Simulation summary

## NaCuO (I4/mmm)
PBEsol results
hole effective mass m_h* harmonically averaged over directions: 3.436 m_e

## LaAlO3 (P3m1)
PBE results
remark: doubtful
hole effective mass m_h* harmonically averaged over directions: 1.329 m_e

## GeSi3O8 (Immm), +1.5% biaxial strain in the (010) plane
r2SCAN results
hole effective mass m_h* harmonically averaged over directions: 1.279 m_e
ΔE vs. the undeformed cell: 8.812 meV/atom
average in-plane stress (σ_xx + σ_yy)/2 (tensile > 0): 11.18 GPa

## TiS2 (P63mc), fixed SnS2 cell
r2SCAN+D3(BJ) results
hole effective mass m_h* harmonically averaged over directions: 0.799 m_e

## Zr3Si5C8 (P-4)
LDA results
hole effective mass m_h* harmonically averaged over directions: 0.677 m_e

## I-AuBr (I41/amd), biaxially strained by +1.5% in the (001) plane
optB88-vdW results
hole effective mass m_h* harmonically averaged over directions: 0.511 m_e
ΔE vs. the undeformed cell: 0.896 meV/atom
average in-plane stress (σ_xx + σ_yy)/2 (tensile > 0): 0.321 GPa

## KLaSn2O6 (P4/mmm)
PBEsol results
remark: doubtful
hole effective mass m_h* harmonically averaged over directions: 2.334 m_e

## ordered Sn0.5Ge0.5O2 (P-421m)
PBEsol results
hole effective mass m_h* harmonically averaged over directions: 1.426 m_e
G_VRH: 105.1 GPa
Hill-averaged Young's modulus: 269.3 GPa
second-order elastic constant C11: 253.6 GPa
second-order elastic constant C12: 162.6 GPa

## SrLa2SnO6 (P21/c)
PBEsol results
remark: doubtful
hole effective mass m_h* harmonically averaged over directions: 1.773 m_e

## Mg2CrSO8 (Amm2)
PBEsol results
remark: doubtful
hole effective mass m_h* harmonically averaged over directions: 1.937 m_e

## WSTe (R3m), at 1 GPa
PBE+D3(BJ) results
hole effective mass m_h* harmonically averaged over directions: 0.754 m_e

## KLaHf2O6 (P4/mmm)
PBEsol results
remark: doubtful
hole effective mass m_h* harmonically averaged over directions: 1.562 m_e

## HfSn3S7Se (P3m1)
LDA results
hole effective mass m_h* harmonically averaged over directions: 0.500 m_e

## tetragonal LaOBiS2
PBE results
hole effective mass m_h* harmonically averaged over directions: 1.547 m_e

## Hf2TiVO8 (Cm)
PBEsol results
remark: doubtful
hole effective mass m_h* harmonically averaged over directions: 6.082 m_e

## Sn2GeSi3N8 (Pm), -2.4% uniaxial strain along [001]
PBE results
remark: doubtful
hole effective mass m_h* harmonically averaged over directions: 2.187 m_e

## TaO2F (P42/mmc)
PBE results
remark: doubtful
hole effective mass m_h* harmonically averaged over directions: 2.165 m_e

## BaPbZr2O6 (Pmm2)
PBE results
hole effective mass m_h* harmonically averaged over directions: 0.716 m_e

## A-La2O3
PBE results
remark: doubtful
hole effective mass m_h* harmonically averaged over directions: 2.086 m_e

## Ga4Br7 (R-3m), biaxially strained by -0.75% in the (0001) plane
PBEsol results
hole effective mass m_h* harmonically averaged over directions: 1.956 m_e
ΔE vs. the undeformed cell: 0.437 meV/atom
average in-plane stress (σ_xx + σ_yy)/2 (tensile > 0): -0.283 GPa

## β-tridymite SiO2
PBE+D3(BJ) results
remark: doubtful
hole effective mass m_h* harmonically averaged over directions: 1.444 m_e

## wurtzite CdTe
WC results
hole effective mass m_h* harmonically averaged over directions: 0.164 m_e
experiment: CdTe (F-43m): hole mass 0.72 mₑ (of the heavy hole)

## ordered Na0.5Li0.5BaAs (P-62m), biaxially strained by +3% in the (10-10) plane
PBE results
hole effective mass m_h* harmonically averaged over directions: 0.268 m_e
ΔE vs. the undeformed cell: 8.854 meV/atom
average in-plane stress (σ_xx + σ_yy)/2 (tensile > 0): 1.585 GPa

## PbGe2Te3 (Immm)
GLLB-SC results
remark: doubtful
hole effective mass m_h* harmonically averaged over directions: 0.080 m_e

## ordered Ge0.7Si0.3 (R3m), pressurized to 1 GPa
PBE results
hole effective mass m_h* harmonically averaged over directions: 0.081 m_e

## Hf2ZrTiO8 (Pmm2)
LDA results
hole effective mass m_h* harmonically averaged over directions: 2.775 m_e

## ordered YTa0.5Nb0.5O4 (C2)
PBE results
hole effective mass m_h* harmonically averaged over directions: 1.870 m_e

## zinc-blende BN
LDA results
hole effective mass m_h* harmonically averaged over directions: 0.524 m_e

## Si2GeN4 (P21/m), uniaxial strain ε = +2% along [100]
LDA results
hole effective mass m_h* harmonically averaged over directions: 1.162 m_e
ΔE vs. the undeformed cell: 3.545 meV/atom
uniaxial stress (+ tensile, − compressive): 5.376 GPa

## Zr3Si3N8 (R3), -4.5% biaxial strain in the (0001) plane, other dimensions held
TPSS results
hole effective mass m_h* harmonically averaged over directions: 1.609 m_e

## ordered Sn0.1Si0.4Ge0.5 (Imm2)
vdW-DF-cx results
hole effective mass m_h* harmonically averaged over directions: 0.099 m_e

## K2NiF4-type Sr2SnO4 (I4/mmm), biaxially strained by -1.2% in the (100) plane
PBEsol results
hole effective mass m_h* harmonically averaged over directions: 1.300 m_e
ΔE vs. the undeformed cell: 4.108 meV/atom
average in-plane stress (σ_xx + σ_yy)/2 (tensile > 0): -3.560 GPa